* PtCoOSe(11-20) slab [R3m], film thickness 4.7 Å: DFT (PBE) specific surface energy 0.63 J m-2
* Zr4N4Cl3Br, two-dimensional (2D) nanosheet: DFT (PBE) (remark: doubtful) VBM depth below vacuum 6.55 eV
* RuMnO4(010) slab [Cmmm], film thickness 6.4 Å: DFT (PBE) (remark: doubtful) E_vac − EF 6.34 eV
* ordered NiAl0.75In0.25 [Im-3m], Sn_In center, 1 out of 4: DFT (PBEsol) density of states within about 0.4 eV of the Fermi energy 0.447 states/eV per atom
* ordered Hg0.8Zn0.2Se [R3m]: PET-OMAD-S (machine-learned potential) (remark: without LO-TO splitting) highest-frequency Γ mode without LO–TO splitting 215 1/cm
* CoFe, film with its surfaces parallel to the (010) planes, approximately 12 Å thick, {110} in cubic notation: DFT (PBEsol) density of states within about 0.2 eV of the Fermi energy 0.970 states/eV per atom, spin polarisation in the vicinity of the Fermi level -64.93 %, maximum spin magnetic moment on a single atom 2.779 Bohr magnetons
* Mg3Zn2CdTe6 [Cm]: DFT (PBEsol) mean interatomic distance between cadmium and its 4 nearest neighbouring atoms 2.827 Å, mean interatomic distance between zinc and its 4 nearest neighbouring atoms 2.655 Å
* cubic antiperovskite MgCNi3: DFT (PBEsol) length of lattice vector a 3.774 Å [experiment: a = 3.812 Å (cubic anti-perovskite)]
* InTe [P63/mmc]: r²SCAN+D3(BJ) computed E_gap 0.51 eV [experiment: InTe (P63/mmc): band gap 1.8 eV (film, 2 layers, scanning tunnelling spectroscopy)]
* Mg4TeSSe2 [I-42m]: PBE+D3(BJ) electron band mass 0.21 mₑ
* ordered Ge0.25Si0.75O2 [Immm], Ga_Si center (site 1 of 2), 1 out of 9: MACE-MPA-0 (machine-learned potential) energy of substitution 3.34 eV
* KNaSb2O6 [R3]: DFT (PBEsol) G_Hill 32.28 GPa, Hill-averaged Young's modulus 81.80 GPa, frequency of the highest optical mode at Γ in the computed cell 650.8 1/cm, excess enthalpy over a mechanical mixture of R-3 NaSbO3 and R-3 KSbO3 15.2 meV atom⁻¹, polycrystalline Poisson's ratio ν (Hill average) 0.267, longitudinal acoustic velocity (polycrystalline average) 4.710 km s⁻¹
* ordered Ge0.5Si2.5N4 [Pm], V_N⁰ center (site 8 of 8), supercell of 28 atoms: hybrid DFT (HSE06) computed energy gap between occupied and unoccupied states 0.000 eV
* anatase-type SnO2: rigid-ion Morse (force field) K0 168 GPa [experiment: SnO2 (P42/mnm): bulk modulus 212.3 GPa (single crystal, 298 K, ultrasonic pulse superposition)]
* HfSiO4 [I41/amd], (110) surface, 9.3 Å film: DFT (PBEsol) mean nearest-neighbour distance 1.718 Å, film thickness measured between the outermost atomic centers 8.839 Å, minimum atomic pair distance r_min 1.624 Å
* WMoC [P21212]: PET-OMat-S (machine-learned potential) G_Hill 147.0 GPa, Hill-averaged Young's modulus 380.3 GPa
* Ga2AlPAs2(010) slab [Imm2], film thickness 4.0 Å: SCAN conduction band minimum below the vacuum level 3.53 eV
* Li2Mo6P3Cl3 [Pm]: DFT (LDA) (remark: doubtful: it includes the strain energy of another functional's geometry) enthalpy of formation -0.47 eV per atom
* Na3HF2(100) slab [C2/m], film thickness 5.0 Å: HSE06@PBE computed minimum direct energy gap 4.420 eV
* In2Al6As5N3 [Pm]: DFT (PBEsol) computed E_gap 0.00 eV
* Mn2NiZn [P4/mmm], (110) surface, 6.1 Å film: DFT (PBE) density of states within about 0.2 eV of the Fermi energy 0.537 states/eV per atom, spin polarisation in the vicinity of the Fermi level -24.73 %, maximum spin magnetic moment on a single atom 3.780 Bohr magnetons
* LaSnPb2 [P4/mmm]: rSCAN (remark: doubtful: the average over energy may be far from the value at the Fermi level itself, and can even change the other way) density of states within about 0.4 eV of the Fermi energy 0.568 states/eV per atom
* La4P3N [Pm-3m]: PET-OMAD-S (machine-learned potential) enthalpy of formation -1.22 eV per atom
* SrInAl2Sb [P3m1]: PBE+D3 density of states within about 0.2 eV of the Fermi energy 0.314 states/eV per atom